Simulation summary

| Crystal | Space group | System | Functional | Remark | Result | experiment |
|---|---|---|---|---|---|---|
| Ba3AgN | Pm-3m | - | DFT (PBEsol) | - | rigidity modulus 15 GPa; E 40 GPa | - |
| chalcopyrite copper aluminum ditelluride | - | - | an optimally tuned hybrid (PBE-based, with a spin-orbit correction) | - | computed difference between the minimum direct gap and the fundamental gap with the optimally tuned hybrid functional 0.00 eV | - |
| Be4 Mg1 Se4 Te1 | P2_1, no. 4 | N_Se defect | the study of a defect (r²SCAN+rVV10, against HSE06's band edges, with one trapped carrier's self-interaction removed) | - | defect formation energy (DFE) with EF at the center of the band gap, under defect-favoring growth conditions 0.90 eV | - |
| NbSbO5 | Cc | - | DFT (PBEsol) | - | net magnetization 0.0 μB per atom | - |
| Au3 K2 Pt1 | R-3m, no. 166 | - | r2SCAN meta-GGA | - | rigidity modulus 32 GPa; E 85 GPa | - |
| zinc orthotitanate | R-3, no. 148 | - | HSEsol | - | average volume per atom 14 Å³ per atom | Zn2TiO4 (P4322): volume = 10.81 Å³/atom (diffraction) |
| scandium aluminate | Pnma, no. 62 | - | r2SCAN meta-GGA | - | energy of the self-trapped hole level above the valence band maximum 2.37 eV; self-trapping energy EST of a hole 0.98 eV | - |
| AgWO3 | Pm-3m | - | r²SCANh | - | net magnetization 0.1 μB per atom | - |
| stannite CZTSe | - | - | HSE06 hybrid DFT | - | computed Eg (direct) 0.69 eV; computed band gap in the presence of spin-orbit coupling 0.62 eV; mass density 5.55 g/cm3; E_hull (compound itself excluded from the hull) -9 meV per atom | density = 5.675 g/cm³ (stannite, 300 K, X-ray); Cu2ZnSnSe4 (I-4): band gap = 1.0 eV, band gap = 1.04 eV |
| C7 Ge1 Si6 | R3, no. 146 | - | the study of doping limits (r²SCAN, against HSE06's band edges) | - | EF − EV at the p-type doping limit -0.43 eV; EC − EF at the n-type doping limit -1.78 eV; max(n-type doping limit below CBM, p-type doping limit above VBM) -0.43 eV | - |
| Al1 Cd2 Mg5 Se8 Tl1 | P2_1/m, no. 11 | - | r2SCAN meta-GGA | - | net magnetization 0.0 μB per atom | - |
| Rb2 S4 Se1 | C2, no. 5 | - | HSE06+D3 | - | computed Eg (direct) 2.34 eV; mass density 2.98 g/cm3 | - |
| Al1 Mn3 V4 | Im-3m, no. 229 | - | r2SCAN meta-GGA | - | rigidity modulus 79 GPa; E 183 GPa | - |
| Al8O7Cl8 | Cmm2 | - | r²SCAN+rVV10 | - | average volume per atom 15 Å³ per atom | - |
| Hf1 Na2 Te3 | C2/c, no. 15 | - | G0W0 from r²SCAN (with r²SCAN's spin-orbit coupling added) | - | computed minimum direct band gap (G0W0+SOC) 2.08 eV; computed offset of the smallest direct gap above the band gap in G0W0 with SOC 0.35 eV | - |
| O6 Sc1 Ti8 | P2/m, no. 10 | - | r2SCAN meta-GGA | - | average volume per atom 12 Å³ per atom | - |
| CdPtO2(OH)2 | C2/c | - | r²SCAN+rVV10 | - | average volume per atom 11 Å³ per atom | - |
| NiTi17N18 | P4/mmm | - | r2SCAN meta-GGA | - | average volume per atom 9 Å³ per atom | - |
| rubidium perchlorate | P6_3mc, no. 186 | - | HSE06 hybrid DFT | - | computed Eg (direct) 7.77 eV | - |
| Chevrel-phase NdMo6S8(11-20) | - | - | r2SCAN meta-GGA | on (11−20), next to Mo and S | dissociation barrier of adsorbed H2 (r2SCAN) 0.76 eV; r²SCAN barrier height Eb for dissociative chemisorption of gaseous H2 0.41 eV; final-state energy for H2 dissociation onto adjacent sites (r2SCAN) 0.38 eV; transition-state energy ETS for dissociative adsorption of H2 (r²SCAN) 0.41 eV | - |
| H2 O1 Zn1(100) | P2_1, no. 4 | - | r²SCAN+rVV10 | - | valence band maximum below the vacuum level 5.8 eV | - |
| N4 Y1 Zr3(20-23) | P6_3/mmc, no. 194 | - | r2SCAN meta-GGA | - | surface energy 2.1 J/m² | - |
| Ga19SbAs20 | I-4 | - | r²SCANh | - | mass density 5.29 g/cm3 | - |
| Fe3Co4Zn | P4/mmm | - | r2SCAN meta-GGA | - | rigidity modulus 109 GPa; E 275 GPa | - |
| Ni1 Si1 Zr1(101) | Pnma, no. 62 | spin polarisation off | r2SCAN meta-GGA | - | work function φ 3.4 eV | - |
| Al1 Co2 Mo1 | Fm-3m, no. 225 | - | r2SCAN meta-GGA | - | largest atom-resolved magnetic moment 1.35 μB; saturation magnetic polarisation Js 0.69 T; absolute spin polarisation at the Fermi level 95 %; energy of the lowest non-ferromagnetic order relative to the ferromagnetic state 116 meV per magnetic atom | - |
| Al3 In1 N4 | Pmn2_1, no. 31 | - | HSE06 hybrid DFT | - | computed band gap Eg 3.9 eV | - |
| H1 Na3 O2 | Pnma, no. 62 | - | r2SCAN meta-GGA | - | rigidity modulus 22 GPa; E 55 GPa | - |
| vanadium(V) oxide | P4_2/mbc, no. 135 | - | r2SCAN meta-GGA | with most of the surface rearranged | fraction of the Wulff shape covered by the predominant {hkl} family 72 %; flatness of the Wulff construction 1 | - |
| Co1 Cu6 Sb2 Sn6 | P-3m1, no. 164 | - | r2SCAN meta-GGA | - | mass density 8.06 g/cm3; E_hull (compound itself excluded from the hull) 81 meV per atom; cohesive energy per atom 3.46 eV atom⁻¹; electronic DOS g(EF) 0.41 per eV per atom | - |
| Al31Ge2Sb15As16 | P1 | - | HSEsol | - | net magnetization 0.0 μB per atom | - |
| Cd1 F16 Mg4 V3 | Imm2, no. 44 | - | r²SCAN+U | - | bulk elastic modulus 102 GPa | - |